Simulation summary

Within PET-OMat-S (machine-learned potential), ZnCdTe2 (P-4m2) (+3% uniaxial strain along [110], other dimensions held) is found to have an elastic strain energy of 4.639 meV per atom and a uniaxial stress (tension positive) of 1.495 GPa. Within r2SCAN0, Bi<sub>2</sub>Se<sub>3</sub> (P-3m1) is found to have a computed VBM–CBM gap of 1.58 eV. In the lab, Bi2Se3 (phase not stated) shows a band gap of 0.3 eV (direct). Hf<sub>3</sub>ZrO<sub>8</sub> (P-4m2) was studied in GW (G0W0 from PBE), where its computed minimum direct band gap equals 6.062 eV. Within DFT (PBEsol), Ir<sub>7</sub>Sn (Fm-3m) is found to have a longitudinal sound velocity v<sub>l</sub> (polycrystalline) of 5.295 km/s, a v<sub>t</sub> (polycrystal) of 2.960 km/s and a Debye temperature derived from elastic moduli of 400.9 K. Within r2SCAN meta-GGA, Ta<sub>6</sub>PtAl<sub>2</sub> (P-62m) is found to have a V/N of 17.5 A^3/atom. Within HLE17, an ultrathin sheet of Ge<sub>2</sub>SeTe (biaxial in-plane strain ε = -1.5%) is found to have a computed minimum direct band gap of 1.005 eV. Na4K2I5Cl (C2/m) (+3.6% shear strain between [010] and [001]) was studied in PET-OMat-S+D3(BJ) (machine-learned potential), where its elastic strain energy equals 1.235 meV per atom and its τ<sub>shear</sub> equals 0.324 GPa. Lu<sub>2</sub>AsBi (P4/nmm) was studied in SOGGA11, where its formation energy per atom equals -0.94 eV/atom. C<sub>15</sub>H<sub>30</sub>InN<sub>3</sub>O<sub>3</sub>S<sub>3</sub> (P-1) (1.5 GPa) was studied in HSE12, where its computed minimum direct band gap equals 5.289 eV. Within r2SCAN meta-GGA, Sc2IrCo (P4/mmm) (P4/mmm order with 33% unlike pairs) (remark: doubtful: it includes the strain energy of another functional's geometry) is found to have an energy difference ΔE with respect to the P4/mmm arrangement having 67% dissimilar-atom pairs of 9.715 meV per atom. NbW<sub>7</sub> (P4/mmm) (uniaxially strained by +2.4% along [110]) was studied in r2SCAN meta-GGA, where its density of states within about 0.2 eV of the Fermi energy equals 0.340 states/eV per atom, its elastic strain energy equals 11.97 meV per atom and its uniaxial stress (tension positive) equals 9.728 GPa. Cr (Im-3m) (-0.5% biaxial strain in the (001) plane) was studied in MEAM (force field), where its elastic strain energy equals 0.720 meV per atom and its average in-plane stress (tensile positive) equals -1.935 GPa. Within HSE06+D3, CO<sub>2</sub> (Pbcn) (1.5 GPa) is found to have a computed VBM–CBM gap of 8.44 eV. A sheet of CoCrS2Br2 (+2% uniaxial strain along a shortest lattice vector) was studied in DFT (PBEsol), where its ionization potential equals 5.63 eV. Within r2SCAN+rVV10, C<sub>20</sub>H<sub>16</sub>Br<sub>2</sub> (P-1) ((001) in-plane biaxial strain of +1.6%) is found to have an elastic strain energy of 0.267 meV per atom and an average in-plane stress (tensile positive) of 0.280 GPa. LiY<sub>2</sub>RuO<sub>6</sub> (C2/m) was studied in WC, where its net magnetic moment μ equals 0.30 Bohr magnetons per atom. BaMgNi<sub>5</sub>P<sub>2</sub> (P4/mmm) (under uniaxial strain of +1% in the [110] direction, other dimensions fixed) was studied in r2SCAN meta-GGA, where its average distance from each atom to its closest neighbor equals 2.382 Å, its min. Ba–1NN distance equals 3.432 Å and its distance from barium to the furthest atom in its first coordination sphere equals 3.468 Å. Within r2SCAN meta-GGA, MgMnCoPt (P-42m) (-1% biaxial strain in the (100) plane) is found to have a net magnetic moment μ of 1.30 Bohr magnetons per atom. B<sub>5</sub>PAs<sub>3</sub>Sb (R3m) ((0001) in-plane biaxial strain of +0.5%) was studied in r2SCAN meta-GGA, where its computed VBM–CBM gap equals 0.67 eV. Within MS1, fluorite-type PtSn2 (Fm-3m) (+1.5% biaxial strain in the (111) plane) is found to have a V/N of 22.6 A^3/atom. Experiment gives unstrained PtSn2 (Fm-3m) a volume of 22.25 Å³/atom (diffraction). Within TASK, Ti3FeAl4 (P4/mmm) (on the lattice of Mn3FeAl4) is found to have a density of states within about 0.2 eV of the Fermi energy of 0.682 states/eV per atom. C6H28N6S6Ge2 (P-1) (on the lattice of C6H28N6S6Sn2) was studied in HSE06 hybrid DFT, where its computed minimum direct band gap equals 3.822 eV. Within r2SCAN+D3(BJ), C₁₂H₈AgN₅Te₃ (#5) is found to have a mean distance between the Te site and its first-shell neighbors of 2.051 Å. Mg<sub>3</sub>Hg<sub>4</sub>Se<sub>2</sub>Te<sub>5</sub> (R3m) was studied in SevenNet-0 (machine-learned potential), where its V/N equals 33.6 A^3/atom.